Computed values

- purple gold (AuAl2), -1.6% uniaxial strain along [001]: DFT (PBE) atomic volume 18 Å³ per atom [experiment: unstrained AuAl2 (Fm-3m): volume 18.00 Å³/atom (diffraction)]
- NbTeF2 [P4/mmm, No. 123], +3.6% biaxial strain in the (001) plane, other dimensions held: DFT (PBEsol) nearest-neighbor distance averaged over all atoms 2.243 Å, shortest Nb–X distance (X in the first shell) 2.095 Å, longest Nb bond length in the first coordination shell 2.095 Å
- zirconium titanium oxide (ZrTi2O6) [C2, No. 5], -0.75% biaxial strain in the (100) plane: CHGNet 0.3.0 (machine-learned potential) strain energy per atom 0.150 meV/atom, average in-plane stress (tensile positive) -0.165 GPa
- L10 TiGa, +1.2% biaxial strain in the (001) plane: DFT (PBEsol) a-axis lattice constant 2.813 Å, lattice constant c 3.860 Å, mass density 6.392 g/cm³, nearest-neighbor distance averaged over all atoms 2.772 Å, shortest Ga–X distance (X in the first shell) 2.772 Å, longest Ga bond length in the first coordination shell 2.813 Å
- ordered WSe0.25Te1.75 [Pm, No. 6], -1.5% biaxial strain in the (001) plane: DFT-LDA atomic volume 24 Å³ per atom
- ordered Hf0.375Ti0.625Si [Pm, No. 6]: rVV10 density of states N(E) averaged over approximately E_F ± 0.4 eV 0.392 states/eV per atom
- ordered Sn0.5Ge0.5 [Fmmm, No. 69]: DFT (PBE) a-axis lattice constant 5.481 Å, unit cell dimension b 6.101 Å, lattice constant c 11.52 Å, mass density 6.596 g/cm³, nearest-neighbor distance averaged over all atoms 2.727 Å, shortest Sn–X distance (X in the first shell) 2.858 Å
- Heusler Co2VSi: DFT-LDA atomic volume 11 Å³ per atom
- Cs4Si3S3 [Fmm2, No. 42]: r2SCAN meta-GGA density of states N(E) averaged over approximately E_F ± 0.2 eV 0.255 states/eV per atom
- SnHfS2Se2, 2D sheet: HSE06 hybrid DFT (remark: doubtful) ionization potential 6.2 eV
- m-hafnia: WC calculated direct gap E_g,dir 4.011 eV [experiment: smallest direct gap 5.61 eV (monoclinic, powder, 300 K, diffuse reflectance)]
- nickel bismuthide [P63/mmc, No. 194], on the lattice of NiSb: DFT (PBE) density of states N(E) averaged over approximately E_F ± 0.2 eV 0.516 states/eV per atom, mean magnitude of the group velocity on the Fermi surface 7.022 10⁵ m/s, highest spin moment of any atom 0.000 Bohr magnetons
- Na-Eu-Cd compound NaEuCd2 [P4/mmm, No. 123], on the lattice of NaEuTl2: DFT (PBE) density of states at the Fermi level 0.896 states/eV per atom, highest spin moment of any atom 6.626 Bohr magnetons
- Zr3Si3N8 [R3, No. 146], -3% biaxial strain in the (0001) plane: HSE06@PBE calculated band gap E_g 4.0 eV
- Mg2GeSiO6 [R3]: DFT (PBEsol) electron effective mass m* 0.40 m₀
- SrScFeMnO6 [R3, No. 146]: PET-OMat-S (machine-learned potential) B_0 143 GPa
- ordered Zr0.5Ti0.5VO4 [C222, No. 21]: DFT (PBEsol) longest V bond length in the first coordination shell 1.934 Å
- zinc-blende molybdenum mononitride: rSCAN (remark: doubtful: it includes the strain energy of another functional's geometry) relative energy E_rel (reference: P63mc structure) 386.6 meV/atom
- NiCoO2 [R-3m], +2.25% biaxial strain in the (0001) plane: r2SCAN meta-GGA atomic volume 10 Å³ per atom
- lanthanum copper aluminum oxide (LaCu2AlO4) [C2/m, No. 12], at 2.5 GPa: SevenNet-l3i5+D3(BJ) (machine-learned potential) atomic volume 13 Å³ per atom
- silver bismuth fluoride (AgBiF4) [Cmmm, No. 65]: SevenNet-l3i5 (machine-learned potential) ΔH_f -1.9 eV per atom
- Ge4SiC3 [P3m1, No. 156], at 1.5 GPa: DFT (PBEsol) mass density 5.610 g/cm³, nearest-neighbor distance averaged over all atoms 2.034 Å, shortest Si–X distance (X in the first shell) 2.554 Å, longest Si bond length in the first coordination shell 2.802 Å, relative change in volume ΔV/V_0 -13.02 %
- lithium scandium tantalum sulfide (Li2ScTaS4) [P2/m, No. 10]: PET-OMAD-S (machine-learned potential) B_0 66 GPa
- ordered WGe0.5Si1.5 [Amm2, No. 38], -3% biaxial strain in the (100) plane: PET-OMAD-S (machine-learned potential) atomic volume 13 Å³ per atom